Calculated properties

BiScSr2O6 [I4/m] by PBEsol → static ε_r 27.9
aluminium phosphate (AlPO4) [P2/c] by r2SCAN → static ε_r 11.3; vs measured: AlPO4 (phase not stated): static permittivity = 3 (microwave dielectric ceramic)
Na2HgBr2I2 [P1] by PBEsol → static ε_r 6.1
Al2In2CaBaTe8 [P422], under biaxial strain of -1% in the (001) plane by PBEsol (remark: doubtful) → static ε_r 14.0
SnAgBaNaTe4 [I-4] by r2SCAN (remark: doubtful) → static ε_r 13.3
Rb5H4Cl [Immm] by r2SCAN → static ε_r 8.2
ZnMg2O3 [Cc], under biaxial strain of +2.4% in the (001) plane by PBEsol → static ε_r 7.4
AuScBa2O6 [Fm-3m] by PBEsol → static ε_r 24.0
ZnLuPO [R-3m], -0.8% [1-100] uniaxial strain by r2SCAN → static ε_r 17.8
AlCd2AgTe4 [I-42m] by PBEsol (remark: doubtful) → static ε_r 11.5
zinc aluminate spinel, under biaxial strain of -3% in the (110) plane by r²SCAN+D3(BJ)-ATM → static ε_r 8.0; vs measured: unstrained ZnAl2O4 (spinel, Fd-3m): static permittivity = 8.5 (ceramic, at microwave frequency)
K4H2ClBr [P2/m], under an applied pressure of 8 GPa by r2SCAN → static ε_r 4.4
CdMg3O2S2 [C2], fixed Mg3ZnO2S2 cell by PBEsol → static ε_r 7.8
SnZnCdSe4 [I-4], under biaxial strain of +1% in the (001) plane by PBEsol (remark: doubtful) → static ε_r 12.1
WNa3O3F3 [R3] by PBEsol → static ε_r 6.5
BeMg3S2Se2 [R3m] by LDA → static ε_r 8.3
InCdZnPN4 [Pc] by r2SCAN (remark: doubtful) → static ε_r 11.3
MgAs2O6 [C2/m] by r2SCAN (remark: doubtful: two programs disagree under PBEsol) → static ε_r 20.0
Al5P3Se3 [Pmm2] by PBEsol (remark: doubtful) → static ε_r 10.0
CsSbTe2 [R3m] by PBEsol (remark: doubtful) → static ε_r 34.0
9R perovskite barium metasilicate, -4.5% [1-100] uniaxial strain, lateral dimensions fixed by r2SCAN → static ε_r 15.6; vs measured: unstrained BaSiO3 (P212121): static permittivity = 11.1 (polycrystal, 92.4% dense, Hakki-Coleman resonator)
Cd3BeSe2Te2 [Fmm2] by SG4 (remark: doubtful) → static ε_r 11.4
Cs2SeI4 [I4/mmm], -2.4% biaxial strain in the (001) plane by r²SCAN+D3(BJ) → static ε_r 7.1
hafnia (HfO2) [Pbca] by PBEsol → static ε_r 18.9; vs measured: HfO2 (phase not stated): static permittivity = 25 (298 K)